{"formula": "Zr2ZnAl3", "sg": "P63/mmc, no. 194", "xc": "DFT (r2SCAN)", "avg. Bader charge (Zr) [e]": 1.01, "avg. Bader charge (Zn) [e]": -1.21, "avg. Bader charge (Al) [e]": -0.27}
{"formula": "NaTl3Sb2Te6", "sg": "C2/m, no. 12", "xc": "r2SCAN+rVV10", "magnitude of e²qQ/h at the Sb site [MHz]": 19.4, "maximum antimony nuclear quadrupole resonance (NQR) frequency [MHz]": 5.23}
{"formula": "TiRu7O16", "sg": "Immm, no. 71", "xc": "DFT (r2SCAN)", "Drude plasma frequency [eV]": 2.13, "rms electron group velocity at EF [×10⁵ m/s]": 2.46, "electrical resistivity times electron MFP [×10⁻¹⁶ Ω m²]": 28.7, "minimum plasma frequency [eV]": 1.82, "maximum plasma frequency [eV]": 2.30, "ρλ product along the best axis [×10⁻¹⁶ Ω m²]": 24.8}
{"formula": "Mg2TiAl5", "sg": "I4/mmm, no. 139", "xc": "DFT (r2SCAN)", "Drude plasma frequency [eV]": 4.54, "rms electron group velocity at EF [×10⁵ m/s]": 6.00, "electrical resistivity times electron MFP [×10⁻¹⁶ Ω m²]": 15.3, "minimum plasma frequency [eV]": 4.16, "maximum plasma frequency [eV]": 4.72, "ρλ product along the best axis [×10⁻¹⁶ Ω m²]": 14.6}
{"formula": "Ir3Ge7-type Mo3Sb7", "xc": "DFT (r2SCAN)", "electronic density of states N(EF) with SO coupling [per eV per atom]": 0.97}
{"formula": "La3Cu2Ag", "sg": "P-3m1, no. 164", "xc": "DFT (r2SCAN)", "real dielectric function ε1(633 nm)": -2.4, "Im(ε) at 633 nm": 14}
{"formula": "C8H8CuF6N4Sb", "sg": "P-1", "case": "121Sb Mössbauer spectrum", "xc": "r2SCAN+rVV10", "Sb Mössbauer isomer shift with respect to InSb [mm/s]": 9.86, "e²qQ for Sb [mm/s]": -0.42, "antimony electric field gradient (Vzz) [×10²¹ V/m²]": 0.97, "η of the EFG at Sb": 0.39}
{"formula": "HfZrRuIr", "sg": "F-43m, no. 216", "xc": "DFT (r2SCAN)", "elastic modulus c11 [GPa]": 252, "elastic modulus c12 [GPa]": 169, "elastic modulus c44 [GPa]": 74.7}
{"formula": "La2Pd3Au", "sg": "Fmmm, no. 69", "xc": "DFT (r2SCAN)", "ratio of absorption cross-section to particle volume for a small sphere suspended in water at wavelengths of 400 to 700 nm [μm²/μm³]": 15, "ratio of absorption cross-section to particle volume for a small sphere suspended in water at wavelengths of 700 to 1350 nm [μm²/μm³]": 7.4}
{"formula": "WOF3", "sg": "C2/m", "xc": "r2SCAN+U+rVV10", "net magnetic moment μ [Bohr magnetons per atom]": 0.00}
{"formula": "Cs2KCeF6", "sg": "Fm-3m", "xc": "r2SCAN+U shifted to the HSE06 gap", "direct absorption onset at α = 10 μm⁻¹ [eV]": 5.32, "α at 589 nm (direct transitions only) [per μm]": 0.00, "photovoltaic efficiency limit of a 0.5 μm film from direct optical transitions [%]": 0.0}
{"formula": "SrAg2InGa", "sg": "Imm2, no. 44", "xc": "DFT (r2SCAN)", "dNN(Ag–Ga) [Å]": 2.56, "dNN(In–Ga) [Å]": 2.74, "dNN(Sr–Ag) [Å]": 3.46}
{"formula": "Ni9Al2As", "sg": "P4/mmm, no. 123", "xc": "DFT (r2SCAN)", "magnitude of e²qQ/h at the As site [MHz]": 23.3, "maximum arsenic nuclear quadrupole resonance (NQR) frequency [MHz]": 11.6}
{"formula": "Rb2HgAcF8", "sg": "P-1", "xc": "DFT (r2SCAN)", "electron m* at 7° relative to the c axis [m_e]": 14, "effective mass mn* for electrons 7° away from the a axis [m_e]": 26}
{"formula": "HoBr3", "sg": "C2/m, no. 12", "xc": "r2SCAN+rVV10", "remark": "4f levels left out", "calculated Eg^dir [eV]": 4.21}
{"formula": "Rb3NiO2", "sg": "P42/mnm, no. 136", "xc": "r2SCAN+rVV10", "V/N [Å³ per atom]": 23.4}
{"formula": "ZnSn(BO3)2", "sg": "R-3, no. 148", "case": "119Sn Mössbauer spectrum", "xc": "DFT (r2SCAN)", "isomer shift at Sn nuclei (CaSnO3 or SnO2 standard) [mm/s]": 0.03, "quadrupole splitting ΔEQ of Sn [mm/s]": 0.21, "tin electric field gradient (Vzz) [×10²¹ V/m²]": -2.54, "η of the EFG at Sn": 0.00}
{"formula": "BaScAsH2", "sg": "Cmcm, no. 63", "xc": "DFT (r2SCAN)", "mh* (∥ c) [m_e]": 0.048, "hole effective mass along the a axis [m_e]": 0.29, "effective mass of holes in the b direction [m_e]": 10}
{"formula": "C3H14N2O11S2U", "sg": "P2/c", "xc": "r2SCAN+rVV10", "V/N [Å³ per atom]": 9.3, "experimental value": "volume = 9.48 Å³/atom (150 K, diffraction)"}
{"formula": "Y6IrCl10", "sg": "P-1, no. 2", "xc": "hybrid DFT (HSE06)", "calculated bandgap energy [eV]": 0.41}
{"formula": "Ta3Mn4Ga", "sg": "P4/mmm, no. 123", "xc": "DFT (r2SCAN)", "remark": "metallic, and in good metals electrons carry most of the heat", "bulk-to-shear modulus ratio": 1.88, "longitudinal wave speed cL [km/s]": 5.03, "shear-wave speed cs [km/s]": 2.81, "mean sound speed [km/s]": 3.13, "ΘD [K]": 381, "amorphous limit of the lattice thermal conductivity [W m⁻¹ K⁻¹]": 0.99}
{"formula": "YZr2Rh", "sg": "P4mm, no. 99", "xc": "DFT (r2SCAN)", "imaginary part of the dielectric constant due to interband transitions at 3 eV": 11, "imaginary part of the dielectric constant due to interband transitions at 5 eV": 8.9}
{"formula": "C16H24Cl4CuN2", "sg": "C2", "xc": "hybrid DFT (HSE06)", "calculated bandgap energy [eV]": 2.96, "experimental value": "optical gap = 2.53 eV (ligand-to-metal charge-transfer edge)"}
{"formula": "AgMnTe2", "sg": "R-3m, no. 166", "xc": "hybrid DFT (HSE06)", "calculated bandgap energy [eV]": 0.00}
{"formula": "Cs3KCo2Cl8", "sg": "P-3m1, no. 164", "xc": "r2SCAN+U+rVV10 shifted to the HSE06 gap", "no(589 nm)": 1.63, "real part of the refractive index for E ∥ c at 589 nm": 1.67}
{"formula": "V6(P3O10)(P2O7)2", "sg": "P21/m", "xc": "r2SCAN+U", "D(EF) [per eV per atom]": 0.24}
{"formula": "Mg8Bi", "sg": "I4/mmm, no. 139", "xc": "DFT (r2SCAN)", "bismuth electric field gradient (Vzz) [×10²¹ V/m²]": -14.4, "η of the EFG at Bi": 0.00, "magnitude of e²qQ/h at the Bi site [MHz]": 147, "maximum bismuth nuclear quadrupole resonance (NQR) frequency [MHz]": 24.5}
{"formula": "Y2CoCuAl4", "sg": "Amm2, no. 38", "xc": "DFT (r2SCAN)", "L* (CIELAB colour)": 78, "a* value": 0.00, "color parameter b*": 1, "CIELAB chroma C*": 1}
{"formula": "K4Ac3BiO8", "sg": "R-3m, no. 166", "xc": "r2SCAN shifted to the HSE06 gap + SOC", "direct absorption onset at α = 1 μm⁻¹ [eV]": 3.79, "calculated absorption threshold measured from the band-gap energy [eV]": 0.00, "direct absorption onset at α = 10 μm⁻¹ [eV]": 3.79, "α at 589 nm (direct transitions only) [per μm]": 0.00, "photovoltaic efficiency limit of a 0.5 μm film from direct optical transitions [%]": 0.3}
{"formula": "KCaNiCl6", "sg": "C2, no. 5", "xc": "r2SCAN+U+rVV10", "hole effective mass at 14° from [10−1] [m_e]": 18, "hole effective mass at 16° from [101] [m_e]": 38, "effective mass of holes in the b direction [m_e]": 41}
{"formula": "Li2EuSiS4", "sg": "I-42m, no. 121", "xc": "r2SCAN shifted to the HSE06 gap", "no(589 nm)": 2.17, "real part of the refractive index for E ∥ c at 589 nm": 2.16}
{"formula": "Cs2GdYO4", "sg": "P-3m1, no. 164", "xc": "DFT (r2SCAN)", "Y 4d orbital occupancy per atom": 1.2, "occupied Y 4d band center relative to the valence band maximum [eV]": -1.68, "O 2p orbital occupancy per atom": 5.1, "occupied O 2p band center relative to the valence band maximum [eV]": -1.20}